Y₅Pb₃ (space group P6₃/mcm)
functional: DFT-r2SCAN
formation energy: -0.74 eV per atom
measured: formation enthalpy -519 kJ/mol (give or take 0.037, by direct synthesis calorimetry)

NaSc(SeO3)2 (space group Pnma)
functional: PBE+D3
formation energy: -1.77 eV per atom

rock-salt LaP (space group Fm-3m), on the r2SCAN structure
functional: LC-ωPBE
theoretical band gap: 4.04 eV

Cr3B4 (space group Immm)
functional: DFT-PBE
lattice constant a: 2.939 Å
lattice constant b: 2.919 Å
lattice constant c: 13.018 Å
measured: a = 2.952, b = 2.986, c = 13.02 Å (diffraction, on the paper's own axes)

CdIn2S4 (space group Fd-3m)
functional: DFT-HSE06
remark: of the electrons alone, at long wavelengths
refractive index: 2.47
birefringence: 0.000
measured: refractive index 2.55

NaBa₂Cu₃S₅ (space group C2/m), geometry optimized with r2SCAN
functional: CAM-B3LYP
theoretical least direct gap: 4.97 eV

vacancy-ordered double perovskite cesium hexaiodostannate
functional: rev-vdW-DF2
formation energy: -0.94 eV per atom

Tl2Hg3Te4 (space group C2/c)
functional: MS2
volume: 31.4 Å³ per atom
measured: volume 31.42 Å³/atom (293 K, diffraction)

silver aluminum telluride (AgAlTe₂) (space group I4̄2d)
functional: B3LYP
lattice constant a: 6.500 Å
lattice constant c: 12.277 Å
measured: a = 6.29, c = 11.83 Å (chalcopyrite)

Pb₇Bi₄Se₁₃ (space group C2/m), cell and ions relaxed in r2SCAN+rVV10
functional: PBE0
theoretical least direct gap: 1.52 eV
measured: band gap 0.23 eV (diffuse reflectance)

CaF2 (space group Fm-3m)
functional: DFT-HSE06
isotropic shear modulus: 41.8 GPa
isotropic Young's modulus: 107 GPa
isotropic Poisson's ratio: 0.285
elastic constant C11: 165 GPa
elastic constant C12: 42.8 GPa
elastic constant C13: 42.8 GPa
measured: shear modulus 43.1 GPa (273.1 K, Hill average of single-crystal constants), Young's modulus 110 GPa, Poisson's ratio 0.28 (polycrystal, hot forged), C11 170.96 GPa (fluorite, single crystal, 77 K, ultrasonic), C12 44.5 GPa (at room temperature, on a single crystal)

D022 tantalum trialuminide (space group I4/mmm)
functional: HSEsol
volume: 15.4 Å³ per atom
measured: volume 15.75 Å³/atom (293 K, diffraction)

alpha-copper indium diselenide
functional: rev-vdW-DF2
elastic constant C33: 73.3 GPa
elastic constant C44: 29.2 GPa
elastic constant C66: 29.3 GPa

cesium metavanadate (CsVO₃) (space group Pbcm)
functional: optB88-vdW
volume: 19.1 Å³ per atom
measured: volume 19.11 Å³/atom (diffraction)

Bi₃(TeO₆)(BO₃) (space group P6₃)
functional: r2SCAN+rVV10
lattice constant a: 8.742 Å
lattice constant c: 5.829 Å
measured: a = 8.751, c = 5.898 Å (293 K, diffraction)

CdI2-type germanium diiodide (space group P3̄m1)
functional: rVV10
volume: 36.7 Å³ per atom
measured: GeI2 (P-6m2): volume 32.94 Å³/atom (diffraction)

2H-gallium(II) sulfide
functional: DFT-r2SCAN
remark: of the electrons alone, at long wavelengths
refractive index: 2.36
birefringence: 0.408
measured: refractive index 2.715 (at 633 nm)

ilmenite NiTiO3 (space group R-3)
functional: HSEsol
theoretical least direct gap: 4.24 eV

C15 LuFe₂
functional: DFT-r2SCAN
cohesive energy: 4.59 eV per atom

smithsonite (zinc carbonate) (space group R3̄c)
functional: HSE06+D3
formation energy: -1.53 eV per atom
measured: formation enthalpy -818.9 kJ/mol (smithsonite, 298.15 K, solubility)

spinel CoCr2O4 (space group Fd-3m)
functional: DFT-HSE06
spin moment of Co: 2.50 μB
spin moment of Cr: 2.46 μB

Sr₂(VO)₃(SeO₃)₅ (space group Pnma)
functional: PBE0
volume: 14.8 Å³ per atom
measured: volume 14.57 Å³/atom (293 K, diffraction)

hexagonal Mn₅Si₃
functional: DFT-PBEsol
spin moment of Mn: 1.80 μB
measured: ordered moment 2.3 μB (for Mn, the largest of the sites' moments)

skutterudite CeFe₄P₁₂
functional: r2SCANh
volume: 13.6 Å³ per atom